{"formula": "VAgAl₂", "sg": "P4/mmm, No. 123", "xc": "HISS+SOC", "remark": "doubtful", "average band velocity magnitude at EF [10⁵ m/s]": 4.519}
{"formula": "SrMg₅Pd₂", "sg": "Immm, No. 71", "xc": "optPBE-vdW", "ΔEf [eV/atom]": -0.46}
{"formula": "TiTa₂NbC₂", "sg": "Pm, No. 6", "xc": "MACE-MPA-0 (machine-learned potential)", "remark": "without LO-TO splitting", "highest Γ-point phonon frequency [1/cm]": 613}
{"formula": "Nb₂Ru", "sg": "P-3m1, No. 164", "xc": "DFT-HSE06", "computed band gap [eV]": 0.00}
{"formula": "Ti2PtAgAl2", "sg": "P-6m2", "xc": "DFT-PBEsol", "remark": "without LO-TO splitting", "highest Γ-point phonon frequency [1/cm]": 328}
{"formula": "CdB₂SiO₆", "sg": "R-3, No. 148", "xc": "DFT-PBEsol", "direction-averaged hole mass mh (harmonic mean) [mₑ]": 1.660, "G_Hill [GPa]": 80.46, "VRH Young's modulus [GPa]": 208.7, "elastic stiffness constant C11 [GPa]": 406.0, "elastic stiffness constant C12 [GPa]": 130.5}
{"formula": "CuTa₂Sb₃", "sg": "P-4m2, No. 115", "xc": "PET-OMat-S (machine-learned potential)", "cell volume per atom [Å3/atom]": 20.1}
{"formula": "Na₂AgAsO₄", "sg": "I-4, No. 82", "xc": "r2SCAN+D3(BJ)", "me* [mₑ]": 0.41}
{"formula": "CrPt2Ni", "sg": "P4/mmm", "xc": "MS1", "magnetization M [μB/atom]": 0.97}
{"formula": "CuNbO₃", "sg": "C2/m, No. 12", "case": "biaxially strained by -1.5% in the (100) plane", "xc": "DFT-HSE06", "computed band gap [eV]": 2.36, "observed": "unstrained CuNbO3 (C2/m): band gap = 1.89 eV (powder, diffuse reflectance)"}
{"formula": "TiNb₂Ru₂N₅", "sg": "P3m1, No. 156", "xc": "PET-OMAD-S (machine-learned potential)", "remark": "without LO-TO splitting", "highest Γ-point phonon frequency [1/cm]": 621}
{"formula": "TaAu₄", "sg": "I4/mmm, No. 139", "xc": "DFT-PBEsol", "remark": "doubtful: it relaxed to a cell whose proportions differ from the given one's by over 8%", "cell volume per atom [Å3/atom]": 17.0}
{"formula": "In₆N₅As", "sg": "P31m, No. 157", "xc": "DFT-r2SCAN", "cell volume per atom [Å3/atom]": 17.2}
{"formula": "GeS₂", "sg": "I-42d, No. 122", "case": "biaxially strained by +3% in the (001) plane", "xc": "DFT-HSE06", "lattice constant a [Å]": 5.904, "c lattice constant [Å]": 8.748, "density [g/cm³]": 2.979, "mean nearest-neighbour (NN) spacing [Å]": 2.228, "minimum distance from Ge to its nearest neighbors [Å]": 2.228, "largest Ge–ligand distance in the first coordination shell [Å]": 2.228, "observed": "unstrained GeS2 (II, I-42d): a = 5.48, c = 9.14 Å; unstrained GeS2 (phase not stated): density = 2.94 g/cm³ (287 K)"}
{"formula": "triclinic CaGe₂O₅", "case": "biaxially strained by -2% in the (100) plane", "xc": "DFT-HSE06", "largest Ge–ligand distance in the first coordination shell [Å]": 1.984, "strain perpendicular to the (100) plane [%]": 1.188}
{"formula": "CuInTeS", "sg": "Cc", "xc": "BEEF-vdW", "ΔH_mix relative to CuInS₂ (I-42d) and CuInTe₂ (I-42d) [meV/atom]": 24.15}